First-principles data

GGA-PBEsol run on marcasite-type RuAs2 in Pnnm, #58 (remark: without LO-TO splitting) finished: highest phonon wavenumber at q = 0 (without LO–TO splitting) = 306 cm-1
optB86b-vdW run on tetragonal NaMgAs in P4/nmm, #129, -2.25% (001) biaxial strain finished: V/N = 22 Å3/atom; vs experiment: unstrained NaMgAs (P4/nmm): volume = 23.18 Å³/atom (diffraction)